Simulation summary

CoRu3Pd4Si4 in I-42m was studied in PET-OMat-S (machine-learned potential), where its bulk modulus equals 175 GPa.
Measurements on AuSn (P63/mmc) find a volume of 22.35 Å³/atom (diffraction). Within HSE12s, δ-AuSn is found to have a volume per atom of 23.0 Å³/atom.
CaAg2SiSTe3 in Cm was studied in r2SCAN (remark: without LO-TO splitting), where its ω_max(Γ) equals 478 cm^-1.
Experiment gives unstrained Al2O3 (R-3c) a volume of 8.47 Å³/atom (diffraction). alumina (Al2O3) in R3m (ε_biax = +2.4% in the (10-10) plane) was studied in HSE06, where its volume per atom equals 9.3 Å³/atom.
Mg3Zr2 in R-3m was studied in TM, where its E_form equals 0.03 eV/atom.
Within LDA, ScAgSeTe in R-3m is found to have a calculated Eg^dir of 1.148 eV.
TaVW2 in P2/m was studied in PBEsol, where its bulk modulus equals 260 GPa.
Na2TiO3 in C2/c was studied in r2SCAN, where its calculated band gap equals 4.15 eV.